DFT results

According to HSE06, monoclinic Tl3SrCl5 (Cm, No. 8) has a calculated smallest direct gap of 3.95 eV.
According to HSE06, orthorhombic ZrOI2 (Immm, No. 71) has a calculated band-gap energy of 1.89 eV.
According to r²SCANh, monoclinic K2CaZn2Te4 (C2/m, No. 12) has a volume of 32.9 A^3/atom.
At the r²SCAN+rVV10 level, cubic Ca2ScSbO6 (Fm-3m, No. 225) shows a ρ_calc of 4.53 g/cm^3, a formation energy ΔEcp relative to the most competing phases of 132 meV/atom and a cohesive energy per atom of 5.76 eV per atom.
According to PBEsol, quasi-harmonic to first order, SmTl (Pm-3m) has a mean linear CTE (300–1000 K, PBEsol) of 15.9 ppm/°C, an average linear thermal expansion coefficient at 300 K (PBEsol) of 15.5 ppm/°C and a GGA-PBEsol mean Grüneisen coefficient at 300 K of 1.86.
According to HSE06, Hg3SiF6 (R-3) has a calculated smallest direct gap of 3.38 eV.
According to PBEsol, tetragonal ordered Zr0.5Ti0.5N (P4/mmm, No. 123) has an electron-phonon resistivity at 300 K along the direction of highest conductivity of 17.60 micro-ohm cm, a ratio of the largest to the smallest principal resistivity of 1.17, a Ziman resistivity ρe-ph at T = 77 K of 2.10 micro-ohm cm, a temperature coefficient of the phonon-limited resistivity at 300 K of 0.41 % per K, a Drude relaxation time at 300 K of 4.1 fs and an unscreened plasma energy ħω_p calculated with the PBEsol functional of 7.82 eV.
Experiment gives SrO (Fm-3m) a volume of 17.19 Å³/atom (298 K, diffraction). According to r²SCAN+rVV10, hexagonal SrO (P63/mmc, No. 194) has a volume of 16.9 A^3/atom.